{"compound": "Hg2SSe", "space_group": "P3m1", "method": "DFT (PBE)", "elastic constant C44 [GPa]": 11.92, "Poisson's ratio (Hill average)": 0.360, "longitudinal speed of sound in a polycrystal [km/s]": 2.971, "transverse speed of sound in a polycrystal [km/s]": 1.388, "elastic Debye temperature [K]": 151.4}
{"compound": "IrCS4", "space_group": "P21/c", "system": "+1.5% uniaxial strain along [100]", "method": "r2SCAN meta-GGA", "density of states within about 0.4 eV of the Fermi level [states/eV per atom]": 0.124}
{"compound": "hexagonal BaCl2", "method": "DFT-LDA", "shear modulus (Hill average) [GPa]": 17.93, "Young's modulus (Hill average) [GPa]": 47.52, "elastic constant C11 [GPa]": 70.22, "elastic constant C12 [GPa]": 37.06, "elastic constant C13 [GPa]": 32.84}
{"compound": "TaMoN2", "space_group": "P-6m2", "system": "P = 6 GPa", "method": "DFT (PBE)", "density of states within about 0.2 eV of the Fermi level [states/eV per atom]": 0.394}
{"compound": "Ba3HfZr2O9", "space_group": "Cmmm", "system": "-1.5% (001) biaxial strain", "method": "DFT (PBEsol)", "remark": "doubtful", "hole mass (harmonic mean over directions) [m_e]": 1.152}
{"compound": "YPt2InBi", "space_group": "P4/nmm", "method": "r2SCAN meta-GGA", "theoretical band gap [eV]": 0.00}
{"compound": "NiCuSn2", "space_group": "P3m1", "method": "MACE-MPA-0 (machine-learned potential)", "bulk modulus [GPa]": 86}
{"compound": "Ga4SnO8", "space_group": "C2/m", "system": "+4.5% (100) biaxial strain", "method": "MACE-MPA-0 (machine-learned potential)", "volume [Å³/atom]": 12.5}
{"compound": "Cs3AlF6", "space_group": "Fm-3m", "method": "SevenNet-l3i5+D3(BJ) (machine-learned potential)", "volume [Å³/atom]": 20.4, "measured": "volume 20.26 Å³/atom (diffraction)"}
{"compound": "Mo2O5", "space_group": "Cmmm", "method": "rev-vdW-DF2", "theoretical band gap [eV]": 0.00}
{"compound": "Au2SrSnO4", "space_group": "P-3m1", "method": "MACE-MPA-0 (machine-learned potential)", "lowest optical phonon at the zone centre (negative if imaginary) [cm⁻¹]": 33.75}
{"compound": "NaEuGa6", "space_group": "P4/mmm", "method": "DFT-LDA", "remark": "doubtful", "density of states within about 0.2 eV of the Fermi level [states/eV per atom]": 0.578, "spin polarisation near the Fermi level [%]": 23.48}
{"compound": "Zr2CrB2", "space_group": "P4/mbm", "system": "no spin", "method": "SCAN", "density of states within about 0.2 eV of the Fermi level [states/eV per atom]": 0.666}
{"compound": "GeSi5", "space_group": "Imm2", "method": "DFT (PBEsol)", "shear modulus (Hill average) [GPa]": 60.18, "Young's modulus (Hill average) [GPa]": 147.5}
{"compound": "GaAlO3", "space_group": "R3m", "method": "TPSS", "hole mass (harmonic mean over directions) [m_e]": 0.760}
{"compound": "LiAlTi2O6", "space_group": "Pmm2", "system": "at 9 GPa", "method": "r2SCAN meta-GGA", "remark": "doubtful", "hole mass (harmonic mean over directions) [m_e]": 1.413}
{"compound": "GaAlSb2", "space_group": "P3m1", "method": "PBE+D3(BJ)", "formation energy [eV/atom]": -0.09}
{"compound": "TaMoN", "space_group": "P4/nmm", "system": "uniaxially strained by +1.6% along [100], zero transverse strain", "method": "PET-MAD-S 1.6 (machine-learned potential)", "energy relative to the unstrained cell [meV/atom]": 4.084, "uniaxial stress, positive in tension [GPa]": 6.596}
{"compound": "SnPtTe4", "space_group": "P2/m", "method": "PBE+D3(BJ)", "volume [Å³/atom]": 26.8}
{"compound": "Ti3SeS2", "space_group": "P-6m2", "method": "GFN1-xTB (tight binding)", "remark": "without LO-TO splitting", "highest zone-center phonon [cm-1]": 276}
{"compound": "fcc Ir", "space_group": "Fm-3m", "method": "rSCAN", "volume [Å³/atom]": 14.3, "measured": "volume 14.15 Å³/atom (diffraction)"}
{"compound": "Bi2Te2S", "system": "sheet, +4% biaxial strain in its plane", "method": "PET-OMAD-S+D3(BJ) (machine-learned potential)", "energy relative to the unstrained cell [meV/atom]": 20.05, "mean in-plane stress, positive in tension [N/m]": 2.429}
{"compound": "delafossite AuAlO2", "space_group": "R-3m", "method": "PBEsol+U+D3", "remark": "doubtful", "hole mass (harmonic mean over directions) [m_e]": 0.415}
{"compound": "Sc2InGaO6", "space_group": "R3", "system": "-1% [0001] uniaxial strain", "method": "DFT (PBEsol)", "energy relative to the unstrained cell [meV/atom]": 0.786, "uniaxial stress, positive in tension [GPa]": -1.913}
{"compound": "L12 TaCo3", "space_group": "Pm-3m", "method": "DFT (PBE)", "density of states within about 0.2 eV of the Fermi level [states/eV per atom]": 1.002, "mean Fermi velocity [10⁵ m/s]": 2.495, "shear modulus (Hill average) [GPa]": 138.1, "Young's modulus (Hill average) [GPa]": 349.3, "elastic constant C11 [GPa]": 377.3, "elastic constant C12 [GPa]": 182.7}
{"compound": "NbTaP2", "space_group": "P-6m2", "system": "-3% uniaxial strain along [1-100]", "method": "r2SCAN meta-GGA", "volume [Å³/atom]": 15.7}
{"compound": "MoCrAlC", "space_group": "P6_3mc", "method": "MACE-MPA-0 (machine-learned potential)", "formation energy [eV/atom]": -0.22}
{"compound": "TaWC2", "space_group": "C2/m", "system": "-0.75% (001) biaxial strain", "method": "MACE-MPA-0 (machine-learned potential)", "energy relative to the unstrained cell [meV/atom]": 2.359, "mean in-plane stress, positive in tension [GPa]": -4.726}
{"compound": "AgAl", "space_group": "Fd-3m", "method": "DFT-LDA", "remark": "without LO-TO splitting", "highest zone-center phonon [cm-1]": 240}
{"compound": "Fe4PtNi3", "space_group": "C2/m", "method": "EAM (force field)", "remark": "without LO-TO splitting", "highest zone-center phonon [cm-1]": 290}
{"compound": "CSi7", "space_group": "R3m", "method": "DFT (PBEsol)", "volume [Å³/atom]": 17.5}
{"compound": "GaBP2", "space_group": "P-4m2", "system": "-2% (001) biaxial strain", "method": "DFT (PBEsol)", "theoretical band gap [eV]": 0.00}